Compound	Symmetry	Functional	Result	lab value
monoclinic MnPuO6H2	Cm	r²SCAN	calculated band gap 0.59 eV	-
CrFe4Ir	F-43m	r²SCAN	electrons per atom (filled shells, Cr 3d) 4.9; band centre from the Fermi level (filled shells, Cr 3d) -2.32 eV; electrons per atom (filled shells, Fe 3d) 6.7; band centre from the Fermi level (filled shells, Fe 3d) -2.72 eV; electrons per atom (filled shells, Ir 5d) 8.1; band centre from the Fermi level (filled shells, Ir 5d) -2.86 eV	-
Y2Mn2C3	C2/m	r²SCAN	states at the Fermi level 0.33 per eV per atom	-
triclinic SnIn2Se5	P1	r2SCAN+rVV10	field gradient Vzz (Sn) 11.7 ×10²¹ V/m²; field gradient's asymmetry (Sn) 0.70	-
monoclinic TaCrO4	C2/m	r2SCAN+U	sizes of spin moments (with spin-orbit coupling, Cr) 2.38 μB	-
rhombohedral Mn3Nb	R-3m	r²SCAN	nearest neighbours (Mn–Mn) 2.43 Å; nearest neighbours (Nb–Mn) 2.84 Å	-
C13H10BrNO2	P-1	r2SCAN+rVV10	formation energy -0.10 eV per atom	-
orthorhombic GaPdY2	Amm2	r²SCAN	electrons per atom (filled shells, Ga 4p) 2.5; band centre from the Fermi level (filled shells, Ga 4p) -1.80 eV	-
rhombohedral Na2HfB2O6	R-3	r²SCAN	hole mass (in the ab plane) 2.5 m_e; hole mass (along c) 10 m_e	-
C11H12F2O4	C2	r2SCAN+rVV10	hole mass (along b) 1.5 m_e; hole mass (along c) 33 m_e	-
CaCoGe2	Cmcm	r²SCAN	bulk modulus 90 GPa	-
rhombohedral NiTeSe2	R-3m	r²SCAN	mean Bader charge (Ni) 0.56 e; mean Bader charge (Te) 0.23 e; mean Bader charge (Se) -0.39 e	-
monoclinic VTeSe	C2/m	r2SCAN+rVV10	states at Fermi level with spin-orbit coupling 0.39 per eV per atom	-
tetragonal TiSr2O3F2	P4/nmm	GW (G₀W₀@r2SCAN)	calculated band gap 4.66 eV	band gap = 3.36 eV (powder, 295 K, diffuse reflectance)
orthorhombic PbSe2	Pnnm	r2SCAN shifted to the HSE06 gap+SOC	calculated onset above band gap 0.18 eV; onset of direct absorption at 10 per μm 0.95 eV; direct absorption at 589 nm 21 per μm; efficiency of an ideal solar cell 0.5 μm thick by direct absorption 7.6 %	-
Cs2K3AuP2	P63/mmc	r2SCAN+rVV10 shifted to the HSE06 gap	calculated onset above band gap 0.48 eV; onset of direct absorption at 10 per μm 1.76 eV; direct absorption at 589 nm 25 per μm; efficiency of an ideal solar cell 0.5 μm thick by direct absorption 20.6 %	-
Sc7Rh2Se2	Imm2	r²SCAN	shear modulus 40.6 GPa; Young's modulus 106 GPa; Poisson ratio 0.30; density 5.06 g/cm³; hydrostatic bulk modulus 88.4 GPa; universal anisotropy index 0.24	-
rhombohedral Nb6ScKCl18	R3	r²SCAN	formation energy -1.76 eV per atom	-
tetragonal ZnPd2Hf	I4/mmm	r²SCAN	volume 15.8 Å³ per atom	-
cubic PdCo5Se8	F-43m	r²SCAN	states at the Fermi level 0.39 per eV per atom	-
tetragonal PdZrHf	P4/mmm	r²SCAN	bulk modulus 137 GPa	-
monoclinic NiLiCs2F6	C2/m	r2SCAN+U	electron density of states mass 12 m_e; effective density of conduction states at 300 K 1.1e+21 per cm³; distance to the conduction bottom of the other spin 1.39 eV; hole mass 24 m_e; hole density of states mass 11 m_e; effective density of valence states at 300 K 9.2e+20 per cm³	-
monoclinic ScYCa2Te4	P2/m	HSE	calculated band gap 0.00 eV	-
orthorhombic Pt2Mg3Ge3	Cmcm	r²SCAN	plasma frequency 4.79 eV; rms Fermi velocity 7.39 ×10⁵ m/s; resistivity times mean free path 16.6 ×10⁻¹⁶ Ω m²; lowest plasma frequency 3.95 eV; highest plasma frequency 5.41 eV; resistivity times mean free path along best axis 13.0 ×10⁻¹⁶ Ω m²	-